First-principles data

formula & symmetry & functional & K_0 [GPa] & expt. \\
\hline
orthorhombic LiAsN₂ & No. 33 & r²SCAN & 110 & - \\
Hg24Cd7TiSe32 & Cm & r2SCAN+rVV10 & 50 & - \\
tetragonal CaWO₄ & No. 88 & r2SCAN+U & 85 & bulk modulus = 74 GPa (scheelite, powder, ADXRD in diamond-anvil cell) \\
orthorhombic LaYO3 & Pnma & r2SCAN+rVV10 & 148 & - \\